Computed values

When Bi substituting for Ni in B20 NiSi (space group P213) (1 in 16) is calculated with r²SCAN, the substitution energy is 5.78 eV. When Ag$_{2}$Cu$_{3}$ (space group R-3m) is calculated with r²SCAN, the N(E) within ~0.2 eV of E$_{F}$ is 0.277 states/eV per atom. We ran PET-OMat-S (machine-learned potential) on the (010) face of La$_{3}$Pd$_{2}$Sn$_{4}$ (space group C2/m) (t$_{film}$ = 4.7 Å) and found that its surface energy per unit area is 0.80 J/m². We ran HISS on Pd substituting for Pt in 1T-PtS$_{2}$ (space group P-3m1) (site fraction 1/9) and found that its theoretical largest eigenvalue gap in the neighborhood of the Fermi level is 1.222 eV and its theoretical electronic gap between occupied and empty levels is 1.222 eV. Experiment gives undoped PtS2 (P-3m1) a band gap of 0.7 eV (powder, quoted from Hulliger). We ran MACE-MPA-0+D3(BJ) (machine-learned potential) on a neutral Li interstitial defect in In$_{2}$GaAl$_{2}$As$_{5}$ (space group Imm2) (30-atom cell, μ$_{i}$ = μ$_{i}$(pure element)) and found that its formation energy E$_{f}$ is -0.41 eV. When a two-dimensional crystal of Mo$_{2}$Se$_{3}$Te (space group C2/m) (N = 2 layers) is calculated with HSE06+D3, the average nearest-neighbor distance ⟨d$_{NN}$⟩ is 2.538 angstrom, the separation of the outermost nuclei along the surface normal is 10.24 angstrom and the average layer spacing d$_{avg}$ is 6.587 angstrom. We ran r²SCAN on a neutral Si vacancy (site 3 of 6) in Sn2Si6C5Ge3 (space group Pm) (32-atom cell) and found that its average displacement of first-nearest-neighbor atoms away from the defect site is 0.047 angstrom and its maximum host-atom displacement is 1.853 angstrom. When a neutral native Hf interstitial in Hf$_{3}$Fe$_{2}$In (space group P4/mmm) (24-site supercell) is calculated with DFT-LDA (remark: doubtful), the total magnetization of the cell is 0.006 μB and the maximum atom-resolved spin moment is 0.003 μB. We ran r²SCAN+D3(BJ)+SOC on YGa$_{2}$Sb (space group P4/mmm) and found that its N(E) within ~0.4 eV of E$_{F}$ is 0.340 states/eV per atom. When Ag$_{4}$ZnCdAl$_{2}$Te$_{8}$ (space group C2) is calculated with MACE-MPA-0 (machine-learned potential), the shear modulus (VRH average) is 12.30 GPa, the Young's modulus (Voigt–Reuss–Hill average) is 33.27 GPa, the Γ-point frequency of the computational cell's topmost phonon branch is 279.5 cm-1, the excess enthalpy over a mechanical mixture of I-4 Ag$_{2}$ZnAlTe$_{4}$ and I-4 Ag$_{2}$CdAlTe$_{4}$ is 2.408 meV atom⁻¹, the ν (Hill average) is 0.352 and the longitudinal sound speed in the polycrystalline material is 3.174 km s⁻¹. We ran vdW-DF-cx on the (010) face of Ga$_{2}$AlP$_{3}$ (space group Cc) (t$_{film}$ = 17.3 Å) and found that its EA is 4.38 eV. We ran DFT-LDA on the (001) face of orthorhombic YInO$_{3}$ (t$_{film}$ = 5.5 Å) and found that its ionization potential (IP) is 6.35 eV.